Computed values

Compound & Space group & System & Theory & Remark & Result & measured \\
\hline
orthorhombic Au2RbPSe4 & No. 23 & ε_biax = +1.5% in the (001) plane & rev-vdW-DF2 & - & electron band mass 0.35 mₑ & - \\
tetragonal intermetallic BaMgIn3 & No. 119 & uniaxial strain ε = +0.75% along [100] & DFT-HSE06 & - & theoretical E_g 0.00 eV & - \\
tetragonal intermetallic Mg6SnAl & No. 123 & - & DFT-r2SCAN & - & bulk modulus B 49 GPa & - \\
monoclinic Sn4Se3SC4N4F4 & No. 6 & biaxially strained by +1.5% in the (001) plane, cell otherwise fixed & DFT-HSE06 & - & theoretical E_g 3.34 eV & - \\
trigonal intermetallic Fe7GaAl4 & No. 164 & - & DFT-PBEsol & - & E_form -0.23 eV per atom & - \\
hexagonal NbW4CrN6 (niobium tungsten chromium nitride) & No. 187 & AFM, alternating (10-10) planes & DFT-PBEsol & - & theoretical E_g 0.00 eV & - \\
rutile MoO2 & P42/mnm & -0.75% biaxial strain in the (110) plane & DFT-r2SCAN & - & density of states N(E) averaged over approximately E_F ± 0.2 eV 0.208 states/eV per atom; spin polarization P close to the Fermi level 100 %; highest spin magnetic moment among all atomic sites 1.376 Bohr magnetons; strain energy 2.586 meV per atom; average in-plane normal stress (+ tensile, − compressive) -4.902 GPa & - \\
trigonal MgLaCu2Sb2 (magnesium lanthanum copper antimonide) & No. 164 & - & MS0 & - & density of states N(E) averaged over approximately E_F ± 0.2 eV 0.343 states/eV per atom & - \\
33R-silicon carbide & - & pressurized to 8 GPa & GFN1-xTB (tight binding) & - & directionally averaged hole effective mass (harmonic mean) 0.940 mₑ & SiC (4H, P63mc) at ambient pressure: hole mass 1 m_e (density-of-states) \\
TiTa2NbS8 & P2/m & +5.4% shear strain between [100] and [001] & HSE06+D3(BJ) & - & density of states N(E) averaged over approximately E_F ± 0.4 eV 0.348 states/eV per atom; strain energy 5.223 meV per atom; shear stress 1.734 GPa & - \\
monoclinic calcium metavanadate & No. 12 & ε_biax = -1.2% in the (001) plane & SevenNet-0 (machine-learned potential) & doubtful: it relaxed to a cell whose proportions differ from the given one's by over 8% & strain energy 0.896 meV per atom; average in-plane normal stress (+ tensile, − compressive) -0.738 GPa & - \\
monoclinic C6Cl4O2 & No. 14 & - & r2SCAN+D3(BJ) & - & average volume per atom 16.6 A^3/atom & volume 17.01 Å³/atom (100 K, diffraction) \\
monoclinic TiHfSi4C6 & No. 8 & - & DFT-r2SCAN & - & mass per unit volume 4.887 g/cm³; average nearest-neighbor distance ⟨d_NN⟩ 1.920 angstrom; a-axis length 5.531 angstrom; b-axis length 9.726 angstrom; c-axis lattice parameter 5.520 angstrom; angle between the a and c axes of the conventional cell 110.0 ° & - \\
tetragonal intermetallic HfRhIn5 & No. 123 & pressurized to 1 GPa & DFT-PBEsol & - & density of states N(E) averaged over approximately E_F ± 0.2 eV 0.411 states/eV per atom & - \\
rhombohedral AlCdAsTe & No. 160 & - & DFT (LDA) & - & lowest optical-branch frequency at the BZ center (negative for an imaginary mode) 39.78 cm-1 & - \\
triclinic C2H7N3O2 & No. 2 & pressurized to 1 GPa & rVV10 & doubtful & directionally averaged hole effective mass (harmonic mean) 3.328 mₑ & - \\
CsRbK4Br6 & C2/m & - & PET-OMat-S (machine-learned potential) & - & E_form -1.87 eV per atom & - \\
tetragonal Be4CdTe5 (beryllium cadmium telluride) & No. 119 & - & MGGAC & - & theoretical E_g 2.69 eV & - \\
AgGaP2Se6 & P-31c & - & r2SCAN+D3(BJ) & - & average volume per atom 23.4 A^3/atom & volume 23.44 Å³/atom (diffraction) \\
1T-TiSe2 & P-3m1 & +1.5% uniaxial strain along [11-20] & MGGAC & - & density of states N(E) averaged over approximately E_F ± 0.2 eV 0.126 states/eV per atom & - \\
trigonal intermetallic SrBa3Au4 & No. 156 & fixed SrCa3Au4 cell & LAK & - & density of states N(E) averaged over approximately E_F ± 0.2 eV 0.586 states/eV per atom & - \\
GdAu2Pb & Fm-3m & - & DFT-HSE06 & - & stiffness matrix element C44 41.01 GPa; highest spin magnetic moment among all atomic sites 7.135 Bohr magnetons; isotropic Poisson ratio (VRH) 0.400 & - \\
BiInSb2Te6 & C2 & C2 order with 58% unlike pairs & DFT-HSE06 & doubtful: it includes the strain energy of another functional's geometry & energy difference ΔE with respect to the Imm2 arrangement having 67% dissimilar-atom pairs 1.686 meV per atom & - \\
trigonal Hf3Zr2TaN6 (hafnium zirconium tantalum nitride) & No. 156 & - & DFT (LDA) & - & theoretical E_g 0.00 eV & - \\
monoclinic Pb2CPNIBr & No. 6 & - & DFT-PBEsol & - & directionally averaged hole effective mass (harmonic mean) 0.707 mₑ & - \\
orthorhombic Ag2Sr2SeTeF2 & No. 35 & - & DFT-HSE06 & - & energy per atom referenced to the P4mm atomic arrangement 2.141 meV per atom & - \\
NaNCO & R3m & - & CHGNet 0.3.0 (machine-learned potential) & - & average volume per atom 14.7 A^3/atom & volume 13.93 Å³/atom (diffraction) \\
tetragonal Pu3Ge (plutonium germanide) & No. 99 & - & DFT-r2SCAN & - & average volume per atom 23.0 A^3/atom & - \\
monoclinic Sb4SSe5 & No. 12 & ε_biax = -3.6% in the (001) plane & DFT-r2SCAN & - & average volume per atom 27.9 A^3/atom & - \\
triclinic C3H7PO2 & No. 2 & pressurized to 3 GPa & DD-PBE0 & - & theoretical E_g 6.82 eV & - \\
orthorhombic NbPdSi (niobium palladium silicide) & No. 62 & ε_biax = -1.2% in the (010) plane & DFT-HSE06 & doubtful: the average over energy may be far from the value at the Fermi level itself, and can even change the other way & density of states N(E) averaged over approximately E_F ± 0.4 eV 0.416 states/eV per atom & - \\
TaTi2 & Fd-3m & - & DFT-r2SCAN & - & density of states N(E) averaged over approximately E_F ± 0.2 eV 1.368 states/eV per atom; spin polarization P close to the Fermi level -13.32 %; polycrystalline shear modulus in the Voigt-Reuss-Hill approximation 10.82 GPa; modulus of elasticity (Hill average) 31.63 GPa; stiffness matrix element C11 180.9 GPa; stiffness matrix element C12 117.1 GPa & - \\